First-principles data

According to DFT (LDA), tetragonal tin copper oxide SnCuO2 [P4mm] has an average DOS within approximately ±0.2 eV of the Fermi level of 0.493 states/eV per atom and a mean carrier speed at the Fermi energy of 3.058 10⁵ m/s.

According to PET-OMAD-S (machine-learned potential), ZnAl2 [P-3m1] has a volume of 15.6 Å^3/atom.

According to optB88-vdW, hexagonal manganese monotelluride [P63/mmc] (remark: doubtful: it relaxed to a cell whose proportions differ from the given one's by over 8%; without LO-TO splitting) has a highest-frequency Γ mode without LO–TO splitting of 163 cm-1. Experimentally, MnTe (F-43m) has a highest zone-centre phonon of 190 cm⁻¹ (film, 17 K, Raman scattering).

According to WC, tetragonal bismuth oxytelluride [I4/mmm] has an average DOS within approximately ±0.2 eV of the Fermi level of 0.043 states/eV per atom.

At the PET-OMAD-S (machine-learned potential) level, orthorhombic intermetallic Ag3CuAl8 [C222] ((001)-plane biaxial strain: -0.8%) shows a strain energy of 0.825 meV/atom and an average in-plane normal stress (+ tensile, − compressive) of -1.016 GPa.

According to r2SCAN+D3(BJ), monoclinic W2SeTe3 [Pm] (+1.5% strain applied along the [010] axis) has a volume of 25.0 Å^3/atom.

According to vdW-DF-cx, monoclinic chromium tantalum telluride CrTaTe4 [P2/m] ((001)-layered antiferromagnetic order) has an average DOS within approximately ±0.4 eV of the Fermi level of 0.451 states/eV per atom and a highest spin moment of any atom of 2.704 Bohr magnetons.

According to DFT-PBE, monoclinic calcium tungsten molybdenum oxide Ca2WMoO8 [C2] (-2.4% strain applied along the [010] axis) has a volume of 14.1 Å^3/atom.

According to r2SCAN+SOC, wurtzite magnesium telluride ((10-10)-plane biaxial strain: +1.5%) has a harmonic average of the effective mass of holes over crystal directions of 0.486 m_0.

At the MACE-MPA-0 (machine-learned potential) level, SiO2 [P6222] shows a structural energy difference relative to the Pccn form of -4.53 meV/atom.

At the DFT-PBE level, monoclinic hafnium zirconium nitride Hf3Zr2N5 [C2/m] shows a volume of 11.9 Å^3/atom.

At the MACE-MPA-0 (machine-learned potential) level, rhombohedral magnesium lead oxide MgPbO3 [R3c] shows a softest optical mode frequency at q = 0 (negative if unstable) of 118.0 cm-1.

At the AM05 level, rhombohedral intermetallic LaY [R3m] ((0001) plane strained biaxially by -1.5%, remaining dimensions unchanged) shows an average DOS within approximately ±0.2 eV of the Fermi level of 1.519 states/eV per atom.

At the PBE+U level, rhombohedral cobalt titanium oxide CoTi3O7 [R-3] shows a volume of 11.9 Å^3/atom.

At the HSE06@PBE level, omeiite (OsAs2) ((010) plane strained biaxially by +1.5%, remaining dimensions unchanged) shows a theoretical minimum direct energy gap of 1.486 eV.

At the DFT-PBE level, HfSiC2 [P63mc] (remark: doubtful) shows a relative permittivity ε_r (electronic contribution, averaged over directions) of 12.21 and a long-wavelength refractive index n_∞ averaged over polarisation directions of 3.495.